Y2ScInN4 (space group C2) by HSE06 hybrid DFT → volume 13.2 Å³ per atom
monoclinic Zn4Mg6Se2TeS7 (space group No. 6) by r2SCAN meta-GGA → volume 22.9 Å³ per atom
B20 CrGe, +1.5% uniaxial strain along [111] by DFT (PBEsol) → volume 13.1 Å³ per atom
rhombohedral Hg7S2Te5 (space group No. 160), at 0.5 GPa by BEEF-vdW → volume 34.7 Å³ per atom
tetragonal SnGe2SiSe8 (space group No. 81), -0.5% biaxial strain in the (100) plane by r2SCAN meta-GGA → volume 28.6 Å³ per atom
tetragonal Mn3CrNb4 (space group No. 123) by DFT (PBEsol) → volume 14.0 Å³ per atom
orthorhombic CoGe2 (space group No. 64) by HSE06 hybrid DFT → volume 13.9 Å³ per atom
tetragonal AlAg2MgBa (space group No. 119), +1% uniaxial strain along [110] by DFT (PBEsol) → volume 24.2 Å³ per atom
tetragonal Ru8Mo (space group No. 139) by BEEF-vdW → volume 14.2 Å³ per atom
Ru4IrPtNi2Al8 (space group Fmm2) by r2SCAN meta-GGA → volume 13.0 Å³ per atom
orthorhombic Ni2PdCo3Fe2 (space group No. 65) by EAM (force field) → volume 11.8 Å³ per atom
trigonal Sn3TiS7Te (space group No. 156) by r²SCAN+rVV10 → volume 23.3 Å³ per atom
orthorhombic PbCo5 (space group No. 65) by BEEF-vdW → volume 13.1 Å³ per atom
hexagonal Zr4N2SbS (space group No. 187) by HSE06 hybrid DFT → volume 15.9 Å³ per atom
C10Cl8 (space group P21/c) by rVV10 → volume 17.8 Å³ per atom [experiment: volume = 17.53 Å³/atom (100 K, diffraction)]
2H-AlCuO2 (space group No. 194) by PET-OMAD-S (machine-learned potential) → volume 9.9 Å³ per atom [experiment: volume = 9.99 Å³/atom (diffraction)]
triclinic CdZnMg2O4 (space group No. 2) by r2SCAN meta-GGA → volume 10.4 Å³ per atom
VPd5Te (space group P4/mmm), -1.5% uniaxial strain along [001] by CHGNet 0.3.0 (machine-learned potential) → volume 17.1 Å³ per atom
monoclinic Pb2BaO3 (space group No. 15), at 2 GPa by MS1 → volume 21.0 Å³ per atom
tetragonal Al3In4AgBa2 (space group No. 115) by HSEsol → volume 25.7 Å³ per atom
rhombohedral NaClF6 (space group No. 148) by HSE06 hybrid DFT → volume 13.3 Å³ per atom
tetragonal In5PtHf (space group No. 123) by MS-B86bl → volume 22.1 Å³ per atom
tetragonal Al2Ru (space group No. 139) by WC → volume 13.8 Å³ per atom
cubic Cu16AuAg3Hf4 (space group No. 215), at 4.5 GPa by DFT (PBEsol) → volume 13.1 Å³ per atom
rhombohedral Pt6Ta7 (space group No. 166), -1.5% uniaxial strain along [11-20] by DFT (PBEsol) → volume 16.4 Å³ per atom
monoclinic AgCuPt6Fe2 (space group No. 8) by DFT (PBEsol) → volume 14.3 Å³ per atom
tetragonal GaLiCl4 (space group No. 82), at 2 GPa by WC → volume 22.5 Å³ per atom
orthorhombic K4Au2PBi (space group No. 38), -2% uniaxial strain along [100] by r2SCAN meta-GGA → volume 31.9 Å³ per atom
monoclinic AgNi2S4 (space group No. 10), -0.8% biaxial strain in the (001) plane by r2SCAN meta-GGA → volume 16.9 Å³ per atom
monoclinic TiHf2Te6 (space group No. 12), +1% biaxial strain in the (100) plane by r²SCAN+D3(BJ) → volume 30.7 Å³ per atom
tetragonal TiIn2FCl4 (space group No. 123) by DFT (PBEsol) → volume 25.7 Å³ per atom
monoclinic Al5Cu2Ag (space group No. 8) by PET-OMat-S (machine-learned potential) → volume 15.1 Å³ per atom